compound & symmetry & system & functional & remark & result & measured \\
\hline
Fe$_2$Pd$_9$Bi & P4/mmm & - & r²SCAN & - & density of electronic states g(E) within roughly 0.4 eV on either side of the Fermi level 0.675 states/eV per atom; spin polarization near E$_F$ -41.99 %; max. atomic spin moment m$_s$ 3.552 μB & - \\
AgBO2 & C2/m & neutral Ag interstitial, 32-atom cell, from the pure elements & HSE06 & doubtful: it includes the strain energy of another functional's geometry & defect formation energy 2.86 eV & - \\
ZnCdHg$_4$Se$_2$Te$_4$ & C2 & - & HSE06 & - & mean atomic volume 31.6 Å3/atom & - \\
Ru$_3$Co$_2$Rh$_3$ & Pmm2 & - & r²SCAN & - & heat of formation 0.08 eV atom⁻¹ & - \\
CuInHf$_2$O$_6$ & R3 & neutral indium vacancy defect (Vac$_{\mathrm{In}}$), pure-element reservoirs, 40-atom supercell & HSE06+D3(BJ) & doubtful: it includes the strain energy of another functional's geometry & defect formation energy 3.49 eV & - \\
Ni$_3$In & I4/mmm & - & OFR2 & doubtful: it includes the strain energy of another functional's geometry & heat of formation -0.06 eV atom⁻¹ & Ni3In (P63/mmc): formation enthalpy -46.93 kJ/mol, or -0.1216 eV/atom (298.15 K, experimental value quoted from Schmid) \\
Hf$_4$Ru$_7$Si$_6$ & Im$\bar{3}$m & neutral hafnium vacancy defect (Vac$_{\mathrm{Hf}}$), supercell of 34 atoms & WC & - & density of electronic states g(E) within roughly 0.4 eV on either side of the Fermi level 0.719 states/eV per atom & - \\
Cd6STe5 & P3m1 & Ga substituting for Cd (site 4 of 6), 1 in 18 & PET-OMat-S (machine-learned potential) & - & substitution energy 0.61 eV & - \\